First-principles data

PET-OMat-S (machine-learned potential) gives CaMn2Sb2 [P2_1/m, #11] (remark: doubtful: it relaxed to a cell whose proportions differ from the given one's by over 8%) a bulk modulus B of 42 GPa. Experimentally, CaMn2Sb2 (P-3m1) has a bulk modulus of 42 GPa (single crystal, single-crystal XRD in a diamond anvil cell below 5.4 GPa).